triclinic C₃H₆N₈ (P1̄), +2% biaxial strain in the (001) plane, other dimensions held | r2SCAN+D4 | strain energy Es: 0.992 meV/atom | direction-averaged in-plane stress σip (positive for tension): 0.869 GPa
rhombohedral CsGeF₃ (R3c) | SevenNet-0 (machine-learned potential) | E_form: -2.46 eV atom⁻¹
LiTiIrSn (F-43m) | PET-OMat-S (machine-learned potential) | Hill shear modulus: 61.97 GPa | Young's modulus (Voigt–Reuss–Hill average): 162.2 GPa | elastic tensor component C11: 192.7 GPa | elastic tensor component C12: 116.0 GPa | elastic tensor component C44: 85.49 GPa | Hill-averaged Poisson ratio: 0.309
tetragonal SnFe₂BaO₆ (P4/mmm) | MACE-MPA-0 (machine-learned potential) (remark: without LO-TO splitting) | highest-frequency Γ mode without LO–TO splitting: 528 cm-1
monoclinic In₆PN₂Sb₃ (Cm) | r2SCAN | calculated density: 5.821 g cm⁻³ | mean nearest-neighbor separation: 2.434 Å | lattice constant a: 22.27 Å | unit-cell parameter b: 4.154 Å | unit-cell edge length c: 7.258 Å | ∠(a, c) of the conventional cell: 108.9 degrees
orthorhombic Zn₇S₃Se₄ (Imm2), +1% biaxial strain in the (001) plane | PBEsol | hole effective mass mh* harmonically averaged over directions: 0.305 m0 | strain energy Es: 0.942 meV/atom | direction-averaged in-plane stress σip (positive for tension): 0.819 GPa
C9H8ClNO3 (P-1), at 3 GPa | r2SCAN+D3(BJ) (remark: doubtful) | hole effective mass mh* harmonically averaged over directions: 3.289 m0
tetragonal MgPb₄S₅ (I4) | PET-OMAD-S (machine-learned potential) (remark: without LO-TO splitting) | highest-frequency Γ mode without LO–TO splitting: 235 cm-1
orthorhombic Pd₃Rh (Pmmn) | MS-PBEl (remark: doubtful: the run may have ended in a false, metastable or unconverged electronic or spin state) | total magnetic moment per atom: 0.00 μB per atom
triclinic C₄H₅F₃O₃ (P1̄) | HSE06+D3 (remark: doubtful: two programs disagree under rVV10) | V/N: 9.7 Å³/atom [experiment: volume = 9.98 Å³/atom (100 K, diffraction)]
tetragonal Al₂PdCaGe (I4mm) | HISS | V/N: 18.9 Å³/atom
trigonal NiSrSO₆ (P312) | HSE06 | E_form: -1.48 eV atom⁻¹
tetragonal Mn₃NbTi₂ (P4/mmm), -2.25% uniaxial strain along [001] | PET-OMat-S (machine-learned potential) | V/N: 13.5 Å³/atom
triclinic C₁₁H₁₃ClN₂O (P1̄), +0.5% uniaxial strain along [100] | HSE06+D3 (remark: doubtful) | CBM effective mass: 4.85 m0
Sc2S (P63mc) | SCAN (remark: doubtful: it includes the strain energy of another functional's geometry) | E_form: -1.39 eV atom⁻¹
monoclinic Mg₂BaSi₂O₇ (C2/c), +2% uniaxial strain along [100], other dimensions held | r2SCAN+D3(BJ)-ATM+SOC | calculated min. direct gap: 5.479 eV